According to LDA (VWN), Sc2Ge2S5 [P-3m1] has a CBM effective mass of 0.35 m_e.
At the GGA-PBE level, a freestanding sheet of MoO$_2$Br$_2$ (isotropic in-plane strain of +0.5%) shows a nearest-neighbor distance averaged over all atoms of 2.030 Å, a vertical height h between the lowest and highest atoms of 4.827 Å and a d$_{min}$(Mo–first shell) of 1.732 Å.
According to GGA-PBEsol, a sheet of ZrSnSe2Te2 (+4.8% uniaxial strain along a shortest lattice vector, other dimensions held) has a work function φ of 5.6 eV.
According to HSE06@PBE, InAlO3 [R3c] has a computed bandgap energy of 4.1 eV.
According to r2SCAN+rVV10, In3B4N7 [Cm] (at 2 GPa) has a computed bandgap energy of 2.2 eV.
According to MACE-MPA-0 (machine-learned potential), Mg$_3$ZnO$_4$ [R$\bar{3}$m, #166] (+1% axial strain along [11$\bar{2}$0] at fixed cross-section) has a lowest q = 0 optical phonon frequency ν$_{opt}$ (minus sign if imaginary) of 111.5 1/cm.
At the r²SCAN level, LiTaO$_3$ [Pnma, #62] shows an a-axis lattice constant of 5.084 Å, a lattice constant b of 8.464 Å, a c-axis length of 4.710 Å, a crystallographic density D$_x$ of 7.730 g cm⁻³ and a nearest-neighbor distance averaged over all atoms of 1.921 Å. As measured, LiTaO3 (3m, R3c) has a density of 7.45 g/cm³ (single crystal).
According to LDA+U, V$_2$WTiO$_8$ [Pm, #6] (at the lattice parameters of Hf$_2$WTiO$_8$) has a magnetization M of 0.3 μB per atom.
According to GGA-PBE, ScVSi$_2$ [Pmc2$_1$, #26] (uniaxially strained by +3% along [001]) has a V/N of 16 Å³/atom.
According to GGA-PBEsol, Cd$_2$CuO$_3$ [Immm, #71] (biaxially strained by +0.5% in the (100) plane) has a computed bandgap energy of 0.0 eV.
At the rigid-ion Morse (force field) level, ScAlO3 [C2/m] (-3% uniaxial strain along [010], other dimensions held) shows an energy difference ΔE with respect to the unstrained lattice of 10.71 meV per atom and a uniaxial tensile stress (negative in compression) of -11.36 GPa.
At the rev-vdW-DF2 level, MoVS4 [P-6m2] (-1% uniaxial strain along [1-100]) shows a magnetization M of 0.1 μB per atom.
At the HSE06 level, a sheet of WS2 (+1% biaxial strain in its plane) shows a computed bandgap energy of 2.3 eV.
According to CHGNet 0.3.0 (machine-learned potential), lacunar spinel V$_4$GaS$_8$ [F$\bar{4}$3m, #216] (uniaxially strained by +2.4% along [001]) has a V/N of 18 Å³/atom. When unstrained V4GaS8 (F-43m) is measured, the volume is 17.34 Å³/atom (diffraction).
According to PBE+D3(BJ), BiSb3Se3Te3 [R3m] (remark: doubtful: the gap is so narrow that the bands may be inverted) has a CBM effective mass of 0.17 m_e.
According to PET-OMat-S (machine-learned potential), CoFe [R$\bar{3}$m, #166] has an energy difference ΔE with respect to the C2/m phase of 77.70 meV per atom.
At the r²SCAN level, Mn$_2$SeTe [P2/m, #10] shows an a-axis lattice constant of 3.993 Å, a lattice constant b of 3.993 Å, a c-axis length of 5.635 Å, a crystallographic density D$_x$ of 5.849 g cm⁻³, a nearest-neighbor distance averaged over all atoms of 2.817 Å and a β (conventional cell) of 90.03 °.
At the PBE+U level, K$_2$Fe$_3$O$_4$ [C2/c, #15] shows an a-axis lattice constant of 14.77 Å, a lattice constant b of 6.511 Å, a c-axis length of 5.932 Å and a β (conventional cell) of 103.1 °.
At the GW (G0W0 from PBE) level, HfO$_2$ [P4$_2$/nmc, #137] (under 12 GPa pressure) shows a computed E$_g$ (direct) of 6.472 eV. In experiments on HfO2 (phase not stated) at ambient pressure, the smallest direct gap is 5.9 eV.
According to GGA-PBEsol, HfCoNiSi$_2$ [I$\bar{4}$m2, #119] has a magnetization M of 0.1 μB per atom.
According to GGA-PBEsol, chalcopyrite CuAlSe$_2$ [I$\bar{4}$2d, #122] has a CBM effective mass of 0.11 m_e.
At the GGA-PBEsol level, K$_2$MgH$_4$ [I4/mmm, #139] shows a computed E$_g$ (direct) of 3.722 eV.
According to GGA-PBE, Be15Hf6Co8 [Fm-3m] has a largest local magnetic moment (spin contribution) of 0.000 μB.
According to SevenNet-0 (machine-learned potential), In$_2$Ag$_4$Cl$_5$Br [P3m1, #156] (biaxially strained by -1% in the (10$\bar{1}$0) plane) has a V/N of 32 Å³/atom.
According to r²SCAN, LaBiAl2O6 [P4/mmm] has an E$_{form}$ of -3.0 eV/atom.
At the LDA level, olivine-type Mg$_2$SnS$_4$ shows an orientationally averaged effective hole mass (harmonic average) of 0.910 m_e.
At the LAK level, WTiN$_2$ [P3m1, #156] (at the lattice parameters of WMoN$_2$) shows an electronic DOS g(E$_F$) of 0.491 states/eV per atom.
At the LDA level, ScInN2 [R-3m] shows an orientationally averaged effective hole mass (harmonic average) of 0.397 m_e, an isotropic shear modulus μ (Hill approximation) of 116.1 GPa, an aggregate Young's modulus Y (VRH) of 294.0 GPa, an elastic stiffness c11 of 409.2 GPa and an elastic stiffness c12 of 123.4 GPa.
According to r²SCAN, InGa$_5$P$_6$ [P3m1, #156] has an a-axis lattice constant of 3.891 Å, a c-axis length of 19.32 Å, a crystallographic density D$_x$ of 4.258 g cm⁻³, a nearest-neighbor distance averaged over all atoms of 2.376 Å, a d$_{min}$(In–first shell) of 2.470 Å and a largest In–ligand distance in the first coordination shell of 2.547 Å.
According to PBE+D3(BJ), ZrTe$_2$ [P$\bar{3}$m1, #164] has a crystallographic density D$_x$ of 6.761 g cm⁻³, a nearest-neighbor distance averaged over all atoms of 2.887 Å, an a-axis lattice constant of 3.876 Å, a c-axis length of 6.541 Å and an average Zr-site bond length (6 nearest neighbors) of 2.887 Å. In the lab, it shows a density of 6.38 g/cm³ and a = 3.952 Å (CdI2 type).
According to PET-MAD-S 1.6 (machine-learned potential), HfN [P6$_3$/mmc, #194] (biaxially strained by -3% in the (0001) plane) has an energy difference ΔE with respect to the unstrained lattice of 37.82 meV per atom and a direction-averaged in-plane stress σ$_{ip}$ (positive for tension) of -19.01 GPa.
According to PET-OMat-S (machine-learned potential), Ag$_3$Pd$_3$Sn$_2$ [Pmm2, #25] has an isotropic shear modulus μ (Hill approximation) of 27.70 GPa and an aggregate Young's modulus Y (VRH) of 76.74 GPa.